Within DFT (r2SCAN), wurtzite LiCl (at 4 GPa) is found to have a V/N of 18.3 Å³/atom. Experiment gives LiCl (Fm-3m) at ambient pressure a volume of 17.00 Å³/atom (diffraction).
Ba2SnTiO6 [P4/mmm] (+1.5% biaxial strain in the (110) plane) was studied in rigid-ion Morse (force field), where its V/N equals 13.6 Å³/atom.
Within GFN1-xTB (tight binding), trigonal ordered Sn0.25Si0.25Ge0.5 [P3m1] is found to have a V/N of 25.6 Å³/atom.
Within Stillinger-Weber (force field), 4H-ZnSe [P63mc] (+1.2% biaxial strain in the (0001) plane) is found to have a V/N of 23.1 Å³/atom. Experimentally, unstrained ZnSe (F-43m) has a volume of 22.55 Å³/atom (diffraction).